When PbCl2 (cotunnite, Pnma) is measured, the density is 5.85 g/cm³. At the DFT-PBEsol level, PbCl2 (Fm-3m) shows a ρ of 5.575 g cm⁻³, a mean nearest-neighbour (NN) spacing of 2.996 angstrom, a lattice parameter along the a axis of 6.920 angstrom and a ⟨d⟩ from the Pb site to its 8 NNs of 2.996 angstrom.
At the DFT-PBEsol level, rock-salt LaS (Fm-3m, cubic) shows a mean density of states in a window of roughly ±0.4 eV centred on E$_{F}$ of 0.526 states/eV per atom, a Voigt–Reuss–Hill shear modulus of 44.40 GPa, a Young's modulus E in the Hill approximation of 114.5 GPa, a single-crystal elastic constant C11 of 226.0 GPa, a single-crystal elastic constant C12 of 22.86 GPa and a single-crystal elastic constant C44 of 23.58 GPa.
Measurements on TiAl (P4/mmm) find a density of 3.9 g/cm³. According to DFT-PBEsol, orthorhombic TiAl (Pnma, orthorhombic) has a ρ of 3.929 g cm⁻³, a mean nearest-neighbour (NN) spacing of 2.710 angstrom, a lattice parameter along the a axis of 5.203 angstrom, a cell length b of 4.481 angstrom, a c-axis lattice parameter of 5.428 angstrom and a ⟨d⟩ from the Al site to its 9 NNs of 2.765 angstrom.
As measured, unstrained CdTe (F-43m) has a volume of 34.01 Å³/atom (diffraction). According to DFT-r2SCAN, CdTe (uniaxial strain ε = -1.5% along [001]) has a volume of 35.2 Å³ per atom.
At the PBEsol+D3 level, zinc-blende AlP (F-43m) (at 4 GPa) shows a direction-averaged hole mass m$_{h}$ (harmonic mean) of 0.356 m0.
According to DFT-PBEsol, monoclinic BaCd$_{2}$As$_{2}$ (C2/m, monoclinic) has a lattice parameter along the a axis of 7.801 angstrom, a cell length b of 4.511 angstrom, a c-axis lattice parameter of 7.619 angstrom, a ρ of 6.343 g cm⁻³, a mean nearest-neighbour (NN) spacing of 2.839 angstrom and an average distance from Ba to its 6 nearest neighbors of 3.277 angstrom.
As measured, Pd (Fm-3m) has a volume of 14.71 Å³/atom (diffraction). At the AM05 level, Pd shows a volume of 14.5 Å³ per atom.
According to DFT-PBEsol, tetragonal SrCd$_{2}$Ga$_{2}$ (I4/mmm, tetragonal) (remark: without LO-TO splitting) has a highest Γ-point phonon frequency of 215 cm⁻¹.
Experiment gives ScPt (CsCl type, Pm-3m) a Debye temperature of 227 K (calorimetric, extrapolated to 0 K). At the DFT-PBEsol level, rhombohedral ScPt (R-3m, rhombohedral) shows a Debye temperature from elastic wave velocities of 254.3 K.
At the DFT-PBEsol level, trigonal TaNbCN (P3m1, trigonal) (keeping the TaMoCN lattice) shows an electron-phonon resistivity at 300 K of 20.5 μΩ cm.
Experiment gives Ag (Fm-3m) at ambient pressure a volume of 16.87 Å³/atom (diffraction). According to DFT-PBE, Ag (pressurized to 3 GPa) has a volume of 17.4 Å³ per atom.
Experiment gives SrO (Fm-3m) a band gap of 5.8 eV. According to DFT-PBE, rock-salt SrO (Fm-3m) has a calculated E$_{g}$ of 3.31 eV.
According to DFT-PBEsol, antifluorite Li$_{2}$Se (Fm-3m, cubic) has a calculated E$_{g}$ of 2.81 eV.
At the PET-MAD-S 1.6 (machine-learned potential) level, full-Heusler LiPd$_{2}$Ge (uniaxial strain ε = -3% along [001]) shows a total energy per atom referenced to zero strain of -0.121 meV per atom and a σ (uniaxial, tension positive) of -0.075 GPa.
According to DFT-PBEsol, rhombohedral CdSeO$_{3}$ (R-3c, rhombohedral) has a mean density of states in a window of roughly ±0.2 eV centred on E$_{F}$ of 0.647 states/eV per atom.
According to PET-MAD-S 1.6 (machine-learned potential), trigonal HfTa$_{2}$CN$_{2}$ (P3m1, trigonal) has a B$_{0}$ of 236 GPa.
In experiments on TiSi2 (Fddd), a = 4.8, b = 8.268, c = 8.552 Å (diffraction, on the paper's own axes). In experiments on TiSi2 (Fddd) at ambient pressure, the density is 4.043 g/cm³. At the DFT-PBEsol level, C54 TiSi2 (Fddd) (at 4 GPa) shows a lattice parameter along the a axis of 4.717 angstrom, a cell length b of 8.098 angstrom, a c-axis lattice parameter of 8.451 angstrom, a ρ of 4.281 g cm⁻³, a mean nearest-neighbour (NN) spacing of 2.506 angstrom and a shortest Ti nearest-neighbour distance of 2.519 angstrom.
According to SevenNet-l3i5 (machine-learned potential), rhombohedral Ba$_{2}$N (R-3m, rhombohedral) (+3% biaxial strain in (0001), no Poisson relaxation) (remark: without LO-TO splitting) has a highest Γ-point phonon frequency of 180 cm⁻¹.
At the DFT-PBE level, AlBAs2 (R3m) (-0.75% biaxial strain in the (0001) plane) shows a total energy per atom referenced to zero strain of 1.251 meV per atom and a mean in-plane stress σ$_{∥}$ (positive = tensile) of -1.395 GPa.
At the DFT-PBE level, L11 PtCu (pressurized to 10 GPa) (remark: doubtful) shows a mean density of states in a window of roughly ±0.2 eV centred on E$_{F}$ of 0.395 states/eV per atom and a Drude plasma energy ħω_p along the c axis of 5.146 eV.
According to EAM (force field), gamma-TiCu ((110) plane strained biaxially by -3.6%) has a total energy per atom referenced to zero strain of 29.91 meV per atom and a mean in-plane stress σ$_{∥}$ (positive = tensile) of -9.761 GPa.
Measurements on Cd (P63/mmc) find a volume of 21.59 Å³/atom (diffraction). According to PET-OMat-S (machine-learned potential), hcp Cd (P6$_{3}$/mmc, hexagonal) has a volume of 22.7 Å³ per atom.
At the DFT-PBEsol level, tetragonal Ta$_{2}$WCu (P4/mmm, tetragonal) shows an electron-phonon resistivity at 300 K of 27.9 μΩ cm.
Measurements on unstrained ZnO (wurtzite, P63mc) find a bulk modulus of 144 GPa (single crystal, average computed from measured stiffnesses). At the DFT-PBEsol level, ZnO (F-43m) (+0.75% biaxial strain in the (001) plane) shows a B$_{0}$ of 145 GPa.